Computed values

Compound  Symmetry  Case  expt.  Functional  Volume [Å³ per atom]
rock salt ScS  -  -  volume 17.23 Å³/atom (diffraction)  LDA  16.6
Cl1 I1 Na1  P1  -  -  r2SCAN  32.7
Sc2GaAlN4  C2/m  at 8 GPa  -  PBEsol  9.7
O1 Sb2 Ti1 Zr1  C2/m  -  -  LDA  20.1
Ta2Nb4Mo3W3  I4/mmm  -  -  vdW-DF3-opt2  16.6
SrCaSc2P2O2  Pm  -  -  LAK  23.2
Au1 Cl1 Cs2  Cmcm  -1.2% (001) biaxial strain  -  HSE06  43.1
In2SbBi  I-42d  -  -  r2SCAN  36.8
Mg2Si  Fm-3m  -2% biaxial strain in the (111) plane  unstrained Mg2Si (Fm-3m): volume 21.22 Å³/atom (diffraction)  r2SCAN  20.4
Sc1 Si1 Y1  P4/nmm  -  -  r2SCAN  22.9
C1 Ge9  R3m  -  -  r2SCAN+rVV10  20.5
K1 Li1 Se1  P-6m2  -  K1 Li1 Se1 (P4/nmm): volume 24.62 Å³/atom (diffraction)  PBEsol  25.4
Al1 Sc1 Y2  P4/mmm  -  -  HSE06  26.7
Cl1 Sb1 Se1  C2/m  -  -  MACE-MPA-0+D3(BJ) (machine-learned potential)  28.7
Au1 Cu4 Hf1  F-43m  8 GPa  -  WC  13.0
Ga2SSe2  Imm2  -  -  PBEsol+D3  22.8
Al1 Cu2 Ga1 O1 Se3  P1  -  -  PBEsol  18.2
half-Heusler LiZnP  -  -  volume 16.08 Å³/atom (diffraction)  PET-MAD-S 1.6 (machine-learned potential)  15.5
Ni1 Ru1 Ta1 Zn1  F-43m  -  -  OFR2  13.7
wurtzite ZnTe  P6_3mc  +1.2% (0001) biaxial strain  unstrained ZnTe (P63mc): volume 27.59 Å³/atom (diffraction)  Stillinger-Weber (force field)  28.8
Cu1 Ge1 Sb1  P2_13  -  -  PBEsol  19.1
Cu1 In3 P2 Se2  P-4m2  -  -  MS1  25.4
Au2 Sr1 Zn1  R-3m  -  -  vdW-DF-cx  22.3
Ga1 Se1  P6_3/mmc  -  Ga1 Se1 (P-6m2): volume 24.14 Å³/atom (diffraction)  rev-vdW-DF2  25.2